Simulation summary

1. Ti$_{2}$MoHfN$_{4}$ (P4mm, No. 99): r2SCAN meta-GGA volume 10.2 Å³/atom
2. cubic indium(III) phosphide (F$\bar{4}$3m, No. 216), +0.75% uniaxial strain parallel to [001]: Vashishta (force field) volume 25.3 Å³/atom; vs experiment: unstrained InP (F-43m): volume = 25.27 Å³/atom (diffraction)
3. B1 lithium fluoride, biaxially strained by -0.5% in the (111) plane: DFT (PBEsol) volume 8.0 Å³/atom; vs experiment: unstrained LiF (Fm-3m): volume = 8.17 Å³/atom (diffraction)
4. AlB2-type scandium diboride: r2SCAN meta-GGA volume 10.1 Å³/atom; vs experiment: volume = 10.08 Å³/atom (diffraction)
5. wurtzite ZnS (P63mc): LDA+U volume 17.8 Å³/atom; vs experiment: volume = 19.81 Å³/atom (diffraction)
6. AlB2-type niobium diboride, biaxially strained by +2% in the (11$\bar{2}$0) plane: DFT (PBE) volume 9.7 Å³/atom
7. B2 IrAl (Pm-3m): r2SCAN meta-GGA volume 13.5 Å³/atom
8. half-Heusler HfPdSn (F-43m): PET-MAD-S 1.6+D3(BJ) (machine-learned potential) volume 20.7 Å³/atom; vs experiment: volume = 20.83 Å³/atom (diffraction)
9. epsilon-TiH2 (I4/mmm): DFT (PBEsol) volume 7.0 Å³/atom; vs experiment: volume = 7.25 Å³/atom (diffraction)
10. fcc calcium metal: r2SCAN meta-GGA volume 43.1 Å³/atom; vs experiment: volume = 43.34 Å³/atom (diffraction)
11. Pt$_{2}$Y (Fd$\bar{3}$m, No. 227): r2SCAN meta-GGA volume 18.6 Å³/atom; vs experiment: volume = 18.34 Å³/atom (diffraction)
12. Ag (Fm-3m): LAK volume 19.4 Å³/atom; vs experiment: volume = 17.06 Å³/atom (diffraction)
13. wurtzite GaP (P63mc): DFT (PBE) volume 21.3 Å³/atom; vs experiment: GaP (F-43m): volume = 20.24 Å³/atom (diffraction)
14. wurtzite BeO (P63mc), at 6 GPa: Tersoff (force field) volume 7.2 Å³/atom; vs experiment: BeO (P63mc) at ambient pressure: volume = 6.90 Å³/atom (diffraction)
15. NaNCO (R3m, No. 160): r2SCAN meta-GGA volume 13.8 Å³/atom; vs experiment: volume = 13.93 Å³/atom (diffraction)
16. Cu$_{2}$Li (P6/mmm, No. 191): r2SCAN meta-GGA volume 12.3 Å³/atom
17. fcc palladium: r2SCAN meta-GGA volume 14.9 Å³/atom; vs experiment: volume = 14.75 Å³/atom (diffraction)
18. epsilon-HfH2 (I4/mmm), -1.6% biaxial strain in the (001) plane: RPBE volume 8.9 Å³/atom; vs experiment: unstrained HfH2 (I4/mmm): volume = 8.77 Å³/atom (diffraction)
19. Nb3MoN4 (P-6m2): r2SCAN meta-GGA volume 10.5 Å³/atom
20. alpha-nickel monosulfide (P6$_{3}$/mmc, No. 194): RPBE volume 13.8 Å³/atom; vs experiment: volume = 13.60 Å³/atom (diffraction)
21. ZnGeN$_{2}$ (zinc germanium dinitride) (R$\bar{3}$m, No. 166): PET-OMAD-S (machine-learned potential) volume 9.5 Å³/atom; vs experiment: ZnGeN2 (Pna21): volume = 11.40 Å³/atom (diffraction)
22. rock-salt HfN (Fm-3m), -2.4% biaxial strain in the (110) plane: DFT (PBEsol) volume 11.1 Å³/atom; vs experiment: unstrained HfN (Fm-3m): volume = 11.53 Å³/atom (diffraction)
23. CaTiO$_{3}$ (calcium titanium oxide) (R$\bar{3}$, No. 148): DFT (PBEsol) volume 12.0 Å³/atom; vs experiment: CaTiO3 (Pnma): volume = 11.18 Å³/atom (diffraction)
24. PbSnSe2 (R-3m): DFT (PBE) volume 28.9 Å³/atom
25. antifluorite rubidium sulphide, pressurized to 2 GPa: DFT-LDA volume 32.9 Å³/atom; vs experiment: Rb2S (Fm-3m) at ambient pressure: volume = 37.31 Å³/atom (diffraction)
26. SiSn (P$\bar{6}$m2, No. 187): r2SCAN meta-GGA volume 27.1 Å³/atom
27. Mg$_{2}$BaSb$_{2}$ (P$\bar{3}$m1, No. 164), biaxially strained by -0.8% in the (0001) plane: PBE+D3 volume 31.9 Å³/atom; vs experiment: unstrained Mg2BaSb2 (P-3m1): volume = 31.92 Å³/atom (diffraction)
28. face-centered cubic metallic lead: MEAM (force field) volume 30.3 Å³/atom; vs experiment: volume = 30.32 Å³/atom (diffraction)
29. antifluorite lithia: PET-MAD-S 1.6+D3(BJ) (machine-learned potential) volume 7.7 Å³/atom; vs experiment: volume = 8.26 Å³/atom (diffraction)
30. BaAgAs (P$\bar{6}$m2, No. 187): DFT (PBEsol) volume 26.8 Å³/atom; vs experiment: BaAgAs (P63/mmc): volume = 27.32 Å³/atom (diffraction)
31. Au$_{7}$Nb (Im$\bar{3}$m, No. 229): DFT-LDA volume 16.9 Å³/atom
32. Ti$_{3}$Al (trititanium aluminide) (P6$_{3}$/mmc, No. 194): MACE-MPA-0 (machine-learned potential) volume 16.6 Å³/atom; vs experiment: volume = 16.72 Å³/atom (300 K, diffraction)